DFT results

Sc4Zr2Al2SiC (I4/mmm), -2.4% uniaxial strain along [100] | LDA | average DOS within approximately ±0.2 eV of the Fermi level 0.480 states/eV per atom
Ti4AgAl5 (P4/mmm) | MACE-MPA-0 (machine-learned potential) | isotropic shear modulus μ (Hill approximation) 57.77 GPa | modulus of elasticity (Hill average) 149.2 GPa | second-order elastic constant C11 220.5 GPa | second-order elastic constant C12 46.10 GPa | second-order elastic constant C13 92.17 GPa | second-order elastic constant C33 170.4 GPa
FePtNi2Si5 (Imm2) | r2SCAN (remark: doubtful) | formation energy per atom -0.27 eV/atom
Mo4GaSiC2 (P-6m2) | r2SCAN | V/N 13.1 Å3/atom
C3H6CrN2O6 (P21/m), under 1 GPa | rVV10 | V/N 9.7 Å3/atom
Li5HCl4 (I4/mmm), +2% strain applied along the [110] axis | HSE06 | calculated bandgap 5.81 eV
TaRe3S4Te4 (Pm) | rev-vdW-DF2 | average DOS within approximately ±0.4 eV of the Fermi level 0.242 states/eV per atom
intermetallic WPt4Ag3 (I4/mmm) | PET-OMat-S (machine-learned potential) | V/N 16.3 Å3/atom
CoB (Pnma), +0.75% biaxial strain in the (100) plane | PET-MAD-S 1.6 (machine-learned potential) | strain-induced change in total energy 1.257 meV/atom | average in-plane stress (tensile positive) 3.694 GPa
Mg2Cd4Se2S3Te (Cm), +1.8% shear, axes [100] and [010] | GW (G0W0@r2SCAN) | calculated bandgap 2.21 eV
Rb2CaMgAs2 (P-4m2) | PBEsol (remark: without LO-TO splitting) | highest phonon wavenumber at q = 0 (without LO–TO splitting) 247 cm^-1
La2Zr2O7 (lanthanum zirconium oxide) (Fd-3m) | PBEsol | V/N 14.1 Å3/atom; vs experiment: volume = 14.35 Å³/atom (diffraction)
RuCoSi (ruthenium cobalt silicide) (P4/nmm), biaxially strained by +1.5% in the (001) plane | PBEsol | total magnetic moment per atom 0.26 μB per atom
intermetallic Mn5In (Cmmm), +2% strain applied along the [010] axis | PBEsol | longest Mn bond length in the first coordination shell 2.720 Å | average Poisson strain -0.663 %
intermetallic MgZrCoIn (P4222) | PET-OMat-S (machine-learned potential) | formation energy per atom -0.02 eV/atom
CuMnO2 (copper manganese oxide) (P-1), +2% strain applied along the [100] axis | r2SCAN | conduction-band effective mass 1.02 m₀
Pb2Pd3O5 (Cmmm), at 15 GPa | PBEsol | V/N 12.6 Å3/atom
AlB2N2P (P3m1) | OFR2 (remark: doubtful: it includes the strain energy of another functional's geometry) | formation energy per atom -0.70 eV/atom
Sn3As4 (P-43m), at 2 GPa | PBEsol | lowest q = 0 optical phonon frequency ν_opt (minus sign if imaginary) 52.47 cm^-1
Zr5As4 (P63/mcm), on the lattice of Zr5Sb4 | r2SCAN | mean nearest-neighbour (NN) spacing 2.891 Å | average distance from the As site to the atoms in its nearest-neighbour shell 3.039 Å
PdPt2PTe (P21/m) | SCAN (remark: doubtful: it includes the strain energy of another functional's geometry) | formation energy per atom -0.37 eV/atom
AgCrF5 (silver chromium fluoride) (Immm), ferromagnetic | r2SCAN (remark: doubtful: it includes the strain energy of another functional's geometry) | formation energy per atom -2.29 eV/atom
Ag2CoSiTe4 (I-42m) | PBEsol | average DOS within approximately ±0.2 eV of the Fermi level 0.697 states/eV per atom | spin polarization P close to the Fermi level -31.08 % | max. atomic spin moment ms 1.355 Bohr magnetons
La3CP (Cmcm) | PET-OMAD-S (machine-learned potential) | compression modulus 70 GPa